vdW-DF-cx gives monoclinic GeCl₄ in P2₁/c an atomic volume of 31.6 Å^3/atom. In experiments on GeCl4 (P21/c), the volume is 29.76 Å³/atom (193 K, diffraction).

DFT (PBE) predicts that the cubic AgAuCd₂ (110) surface in Fm3̄m has an E_surf of 0.64 J/m².

r2SCAN meta-GGA predicts that orthorhombic Li₃GaO₃ in C222₁ has a heat of formation of -2.06 eV atom⁻¹.

r2SCAN+rVV10 predicts that strontium-intercalated graphite (SrC₆) has an atomic volume of 11.3 Å^3/atom.

r2SCAN meta-GGA predicts that tetragonal Ba₂Zn in I4/mmm has a density of 4.30 g/cm^3, a ΔE vs. competing phases of -16 meV per atom, a cohesive energy per atom of 2.00 eV atom⁻¹ and a density of states at the Fermi level of 1.10 per eV per atom.

r2SCAN meta-GGA predicts that the (11-20) surface of Hf3Cu3Sn3Sb in R3c has an E_surf of 1.11 J/m².

r2SCAN+rVV10 gives triclinic W₃Se₂Br₂ in P1̄ an atomic volume of 22.6 Å^3/atom.

r2SCAN+rVV10 predicts that the (0001) surface of Cd2OBr2 in P-3m1 has an E_surf of 0.13 J/m².

r2SCAN meta-GGA gives hexagonal CaZnSi in P6₃/mmc a heat of formation of -0.53 eV atom⁻¹.

PBE-D3 gives zirconium in a silica zeolite of merlinoite topology with 2 germanium atoms a binding energy Eb of adsorbed CH₃CN of 89.8 kJ/mol, a density of 2.08 g/cm^3 and a limiting pore diameter of 2.1 Å.

r2SCAN+rVV10 gives orthorhombic CaThIr in Cmcm an atomic volume of 29.7 Å^3/atom.

r2SCAN meta-GGA gives trigonal Y₃Al₄C₅ in P3m1 an atomic volume of 14.4 Å^3/atom.

r2SCAN meta-GGA gives TlGaO2 in R32 a net spin moment of 0.00 μ_B/atom.

r2SCAN meta-GGA gives orthorhombic ThFeC₂ in Amm2 a maximum local magnetic moment of 1.43 μ_B, a spontaneous magnetization of 0.00 T, an absolute value of the spin polarization at EF of 0.0 % and an energetic preference for ferromagnetism over the lowest-lying alternative ordering of -108 meV per magnetic atom.

HSE06 hybrid DFT gives Cd2SbCl7 in R-3m a calculated direct band gap of 3.34 eV.

r2SCAN meta-GGA gives cubic YCu in Pm3̄m a net spin moment of 0.00 μ_B/atom.